With rev-vdW-DF2, we obtain for WMoTe4 in Pmmn a cell volume per atom of 25.7 Å3/atom.
Calculations on AgNa₂LiO₂ in C2/c, no. 15 with DFT (PBE) yield a cell volume per atom of 15.3 Å3/atom.
Calculations on Ni₃Fe₃O₈ in R3̄m, no. 166 with CHGNet 0.3.0 (machine-learned potential) yield a cell volume per atom of 10.8 Å3/atom.
With PBE+D3(BJ), we obtain for Sb2SSeTe in R3m a cell volume per atom of 26.9 Å3/atom.
With GFN1-xTB (tight binding), we obtain for Si₇Ge in P4̄3m, no. 215 a cell volume per atom of 22.3 Å3/atom.
Calculations on L11 CuPt in R3̄m, no. 166 with PET-OMat-S (machine-learned potential) yield a cell volume per atom of 13.9 Å3/atom.
Calculations on ZnMg₅O₆ in C2/m, no. 12 with MACE-MPA-0 (machine-learned potential) yield a cell volume per atom of 9.7 Å3/atom.
With DFT (PBEsol), we obtain for LiNa₃C₂O₆ in Cm, no. 8 a cell volume per atom of 11.5 Å3/atom.
With PBE+D3(BJ), we obtain for SbSI in Pnma a cell volume per atom of 28.8 Å3/atom. Experimentally, it has a volume of 29.73 Å³/atom (diffraction).
Calculations on wurtzite CdSe in P63mc with DFT (PBEsol) yield a cell volume per atom of 28.3 Å3/atom. Measurements on it find a volume of 28.05 Å³/atom (diffraction).
With DFT (PBE), we obtain for Ga₂In₂PSb₃ in C2, no. 5 a cell volume per atom of 30.4 Å3/atom.
With DFT (PBEsol), we obtain for BiAs in R3m, no. 160 a cell volume per atom of 27.2 Å3/atom.
Calculations on TiHfN₂ in P4/nmm, no. 129 with PET-OMAD-S (machine-learned potential) yield a cell volume per atom of 10.5 Å3/atom.
With PET-MAD-S 1.6 (machine-learned potential), we obtain for rutile TiO₂ in P4₂/mnm, no. 136 a cell volume per atom of 10.4 Å3/atom. Experiment gives it a volume of 10.41 Å³/atom (diffraction).
With PET-OMat-S (machine-learned potential), we obtain for RbCsH₂ in P4/mmm, no. 123 a cell volume per atom of 30.8 Å3/atom.
Calculations on L10 PtFe in P4/mmm with MEAM (force field) yield a cell volume per atom of 13.3 Å3/atom. When it is measured, the volume is 13.70 Å³/atom (diffraction).
Calculations on AlGaIn₂P₄ in Cm, no. 8 with r²SCAN+D4 yield a cell volume per atom of 22.7 Å3/atom.
With DFT (PBE), we obtain for AlLiNa₂F₆ in Fm3̄m, no. 225 a cell volume per atom of 11.1 Å3/atom. Experiment gives AlLiNa2F6 (P21/c) a volume of 10.63 Å³/atom (293 K, diffraction).
Calculations on Ca2GaSn in Amm2 with DFT (PBEsol) yield a cell volume per atom of 27.6 Å3/atom.
Calculations on Tl3AsSeS2 in Cm with DFT (PBE) yield a cell volume per atom of 30.1 Å3/atom.
With PBE+D3(BJ), we obtain for SnZrSe₄ in C2/m, no. 12 a cell volume per atom of 25.2 Å3/atom.
With DFT (PBE), we obtain for HgCd₃Se₂S₂ in Pm, no. 6 a cell volume per atom of 28.0 Å3/atom.
Calculations on arsenopyrite FeAsS with PET-OMat-S (machine-learned potential) yield a cell volume per atom of 14.5 Å3/atom. Measurements on FeAsS (P21/c) find a volume of 14.62 Å³/atom (diffraction).
With rev-vdW-DF2, we obtain for BiSnSbTe₄ in R3m, no. 160 a cell volume per atom of 33.4 Å3/atom.